Simulation summary

According to HSE06, tetragonal ordered NaMgSb0.5As0.5 (space group P4/nmm, tetragonal) (2/2 superlattice) has an elastic constant C44 of 15.35 GPa, a Poisson's ratio (Hill average) of 0.254, a longitudinal speed of sound in a polycrystal of 4.251 km/s, a transverse speed of sound in a polycrystal of 2.441 km/s and an elastic Debye temperature of 275.8 K.

In experiments on Rb2ZrCl6 (Fm-3m), the volume is 29.29 Å³/atom (diffraction). According to r2SCAN+D3(BJ), rhombohedral Rb2ZrCl6 (space group R-3, rhombohedral) has a volume of 28.5 Å³ per atom.